DFT results

formula & space group & functional & r²SCAN energy gap without spin-orbit interaction [eV] & observed \\
\hline
K₂Ni₃Te₄ & No. 69 & r2SCAN meta-GGA & 0.18 & - \\
K₂YbMgP₂ & No. 115 & r2SCAN meta-GGA & 0.43 & - \\
Zr₂Ir₂BiAs & No. 6 & r2SCAN meta-GGA & 0.48 & - \\
Tl₃BSe₃ & No. 11 & r2SCAN meta-GGA & 1.09 & - \\
CsRbTl₂Cl₈ & No. 82 & r2SCAN meta-GGA & 2.95 & - \\
K₂Mg(SeO₃)₂ & No. 166 & r2SCAN meta-GGA & 5.12 & - \\
Ba₃BPS₇ & No. 62 & r2SCAN meta-GGA & 2.57 & - \\
Fr₂LuAgF₆ & No. 225 & r2SCAN meta-GGA & 3.70 & - \\
Cu2MgO4 & I41/amd & r2SCAN meta-GGA & 0.78 & - \\
Sc₂GeTe₄ & No. 12 & r2SCAN meta-GGA & 0.47 & - \\
YHI₂ & No. 160 & r2SCAN meta-GGA & 3.17 & - \\
Rb2PbCd2Se4 & C2/m & r2SCAN meta-GGA & 1.63 & - \\
zinc indium selenide (ZnIn₂Se₄) & No. 227 & r2SCAN meta-GGA & 0.83 & ZnIn2Se4 (I-4): band gap 1.82 eV \\
K₇Ta(SO₄)₆ & No. 148 & r2SCAN meta-GGA & 4.15 & - \\
Pb₃I₄Br₂ & No. 166 & r2SCAN meta-GGA & 2.55 & - \\
lead chlorocarbonate (Pb₂(CO₃)Cl₂) & No. 127 & r2SCAN meta-GGA & 3.76 & - \\
arsenopyrite-type RuSbTe & No. 14 & r2SCAN meta-GGA & 0.69 & band gap 0.5 eV (thermal gap, from data above 500 K, resistivity vs temperature) \\
Tl2Zn(H2P2O7)2·2H2O & P-1 & r2SCAN meta-GGA & 5.52 & - \\
calcite-type scandium borate & No. 167 & r2SCAN meta-GGA & 4.81 & - \\
K₂Tl₂CdF₆ & No. 12 & r2SCAN meta-GGA & 4.01 & - \\
skutterudite iridium triphosphide & No. 204 & r2SCAN meta-GGA & 0.31 & - \\
Rb₃KMg₂Cl₈ & No. 164 & r2SCAN meta-GGA & 5.61 & - \\
La₂MgPtO₆ & No. 148 & r2SCAN meta-GGA & 2.69 & - \\
SrCdBiH & P4/nmm & r2SCAN meta-GGA & 0.76 & - \\
In3(BF4)F2 & Cmcm & r2SCAN meta-GGA & 2.20 & - \\
Tl6TaVS8 & P-43m & r2SCAN meta-GGA & 2.15 & - \\
C18H20N4 & P-1 & r2SCAN meta-GGA & 3.12 & - \\
K₂Ag₂HgCl₆ & No. 12 & r2SCAN meta-GGA & 2.26 & - \\
RbPd₂Se₃ & No. 166 & r2SCAN meta-GGA & 0.84 & - \\
Ra₂PCl & No. 166 & r2SCAN meta-GGA & 1.44 & - \\
KTlO₂ & No. 166 & r2SCAN meta-GGA & 1.30 & - \\
Ba₂GeS₅ & No. 8 & r2SCAN meta-GGA & 1.82 & - \\